{"compound": "GeYSb3Te7", "space_group": "P3m1", "method": "rev-vdW-DF2", "density [g/cc]": 6.148, "⟨dNN⟩ [Å]": 3.015, "a-axis lattice constant [Å]": 4.301, "cell parameter along the c axis [Å]": 23.95, "average of the 6 shortest interatomic distances from the Y site [Å]": 3.074}
{"compound": "CaHfO2F2", "space_group": "R3m, #160", "method": "DFT-PBEsol", "density [g/cc]": 6.625, "⟨dNN⟩ [Å]": 2.144, "a-axis lattice constant [Å]": 3.677, "cell parameter along the c axis [Å]": 18.53, "Hf-site bond distance averaged over the first neighbor shell [Å]": 1.948}
{"compound": "LiScN2Br2", "space_group": "P21/c", "method": "DFT-PBEsol", "density [g/cc]": 2.942, "⟨dNN⟩ [Å]": 1.990, "a-axis lattice constant [Å]": 5.184, "b-axis length [Å]": 7.038, "cell parameter along the c axis [Å]": 7.454, "lattice angle β of the conventional cell [degrees]": 95.76}
{"compound": "Ta6ZrC7", "space_group": "Immm, #71", "method": "DFT-r2SCAN", "density [g/cc]": 13.19, "⟨dNN⟩ [Å]": 2.232, "a-axis lattice constant [Å]": 3.175, "b-axis length [Å]": 4.498, "cell parameter along the c axis [Å]": 22.23, "average of the 6 shortest interatomic distances from the Zr site [Å]": 2.284}
{"compound": "Pt3Pd3Si2", "space_group": "Pmmm, #47", "method": "DFT-PBE", "density [g/cc]": 13.59, "⟨dNN⟩ [Å]": 2.728, "a-axis lattice constant [Å]": 3.886, "b-axis length [Å]": 3.937, "cell parameter along the c axis [Å]": 7.675, "average of the 12 shortest interatomic distances from the Pd site [Å]": 2.747}
{"compound": "GeO2", "space_group": "P6422", "method": "DFT-r2SCAN", "density [g/cc]": 3.527, "⟨dNN⟩ [Å]": 1.731, "a-axis lattice constant [Å]": 5.373, "cell parameter along the c axis [Å]": 5.910, "average of the 4 shortest interatomic distances from the Ge site [Å]": 1.731, "lab value": "GeO2 (α, tetragonal, P42/mnm): density = 6.239 g/cm³ (293 K)"}
{"compound": "Sc2TaVO8", "space_group": "I-4, #82", "method": "DFT-r2SCAN", "density [g/cc]": 5.823, "⟨dNN⟩ [Å]": 1.868, "a-axis lattice constant [Å]": 4.935, "cell parameter along the c axis [Å]": 10.53, "average of the 4 shortest interatomic distances from the V site [Å]": 1.729}
{"compound": "Ta2MoGa", "space_group": "Fm-3m, #225", "method": "DFT-PBEsol", "density [g/cc]": 13.41, "⟨dNN⟩ [Å]": 2.768, "a-axis lattice constant [Å]": 6.393, "average of the 8 shortest interatomic distances from the Ga site [Å]": 2.768}
{"compound": "tungsten trisulfide (WS3)", "space_group": "P4/nmm, #129", "method": "DFT-PBEsol", "density [g/cc]": 3.981, "⟨dNN⟩ [Å]": 2.210, "a-axis lattice constant [Å]": 6.295, "cell parameter along the c axis [Å]": 5.895, "S-site bond distance averaged over the first neighbor shell [Å]": 2.266}
{"compound": "Al3Sb", "space_group": "I4/mmm", "method": "DFT-PBEsol", "density [g/cc]": 4.349, "⟨dNN⟩ [Å]": 2.927, "a-axis lattice constant [Å]": 4.139, "cell parameter along the c axis [Å]": 9.034, "average of the 12 shortest interatomic distances from the Sb site [Å]": 3.018}
{"compound": "TiV3O8", "space_group": "Pmmm", "method": "DFT-PBE", "density [g/cc]": 4.482, "⟨dNN⟩ [Å]": 1.928}
{"compound": "wurtzite GaP", "space_group": "P63mc", "method": "DFT-PBEsol", "density [g/cc]": 4.157, "⟨dNN⟩ [Å]": 2.353, "a-axis lattice constant [Å]": 3.834, "cell parameter along the c axis [Å]": 6.320, "average of the 4 shortest interatomic distances from the P site [Å]": 2.355, "lab value": "GaP (F-43m): density = 4.1297 g/cm³ (single crystal, 300 K); GaP (P63mc): a = 3.839, c = 6.34 Å (nanostructure, powder X-ray diffraction)"}
{"compound": "Nb4SbAsN2", "space_group": "Pc, #7", "method": "DFT-PBEsol", "density [g/cc]": 8.118, "⟨dNN⟩ [Å]": 2.239, "a-axis lattice constant [Å]": 5.310, "b-axis length [Å]": 8.270, "cell parameter along the c axis [Å]": 6.487, "lattice angle β of the conventional cell [degrees]": 121.1}
{"compound": "YAlN2", "space_group": "P4/mmm", "method": "DFT-PBE", "density [g/cc]": 4.878, "⟨dNN⟩ [Å]": 2.294, "a-axis lattice constant [Å]": 3.267, "cell parameter along the c axis [Å]": 4.589, "average of the 6 shortest interatomic distances from the Al site [Å]": 2.305}
{"compound": "Pb3CdSe4", "space_group": "R-3m, #166", "method": "DFT-PBE", "density [g/cc]": 7.694, "⟨dNN⟩ [Å]": 3.025, "a-axis lattice constant [Å]": 4.315, "cell parameter along the c axis [Å]": 42.16, "average of the 6 shortest interatomic distances from the Cd site [Å]": 2.919}
{"compound": "CuSbF2Br2", "space_group": "Pmn21, #31", "method": "PBE+D3(BJ)", "density [g/cc]": 5.298, "⟨dNN⟩ [Å]": 2.227, "a-axis lattice constant [Å]": 3.849, "b-axis length [Å]": 6.647, "cell parameter along the c axis [Å]": 9.385, "Br-site bond distance averaged over the first neighbor shell [Å]": 2.430}
{"compound": "ZrIrSi2", "space_group": "Pmn21", "method": "DFT-PBE", "density [g/cc]": 9.008, "⟨dNN⟩ [Å]": 2.554, "a-axis lattice constant [Å]": 4.030, "b-axis length [Å]": 5.837, "cell parameter along the c axis [Å]": 5.322, "average of the 7 shortest interatomic distances from the Ir site [Å]": 2.553}
{"compound": "AgNaCl2", "space_group": "R-3m, #166", "method": "DFT-PBEsol", "density [g/cc]": 3.979, "⟨dNN⟩ [Å]": 2.748, "a-axis lattice constant [Å]": 3.959, "cell parameter along the c axis [Å]": 18.61, "average of the 6 shortest interatomic distances from the Na site [Å]": 2.791}
{"compound": "ScAu2", "space_group": "I4/mmm, #139", "method": "DFT-PBEsol", "density [g/cc]": 13.63, "⟨dNN⟩ [Å]": 2.850, "a-axis lattice constant [Å]": 3.508, "cell parameter along the c axis [Å]": 8.691, "average of the 10 shortest interatomic distances from the Sc site [Å]": 2.872, "lab value": "a = 3.508, c = 8.725 Å (MoSi2 type)"}
{"compound": "ZrVSi4", "space_group": "P2/c, #13", "method": "DFT-PBEsol", "density [g/cc]": 4.896, "⟨dNN⟩ [Å]": 2.508, "a-axis lattice constant [Å]": 4.810, "b-axis length [Å]": 8.589, "cell parameter along the c axis [Å]": 4.804, "lattice angle β of the conventional cell [degrees]": 119.6}
{"compound": "InGa3AlN5", "space_group": "R3m, #160", "method": "DFT-PBE", "density [g/cc]": 5.657, "⟨dNN⟩ [Å]": 1.964, "a-axis lattice constant [Å]": 3.261, "cell parameter along the c axis [Å]": 40.26, "average of the 4 shortest interatomic distances from the N site [Å]": 2.005}
{"compound": "SbGaAl6N8", "space_group": "Pm, #6", "method": "DFT-PBEsol", "density [g/cc]": 4.263, "⟨dNN⟩ [Å]": 1.909, "a-axis lattice constant [Å]": 5.526, "b-axis length [Å]": 3.131, "cell parameter along the c axis [Å]": 10.48, "lattice angle β of the conventional cell [degrees]": 92.18}
{"compound": "CoNi2Pd", "space_group": "P2/m, #10", "method": "DFT-PBEsol", "density [g/cc]": 10.10, "⟨dNN⟩ [Å]": 2.533, "a-axis lattice constant [Å]": 4.376, "b-axis length [Å]": 2.565, "cell parameter along the c axis [Å]": 4.392, "lattice angle β of the conventional cell [degrees]": 109.4}
{"compound": "ZnPbPAs", "space_group": "P3m1, #156", "method": "DFT-PBEsol", "density [g/cc]": 6.356, "⟨dNN⟩ [Å]": 2.485, "a-axis lattice constant [Å]": 4.089, "cell parameter along the c axis [Å]": 6.829, "average of the 4 shortest interatomic distances from the Pb site [Å]": 2.672}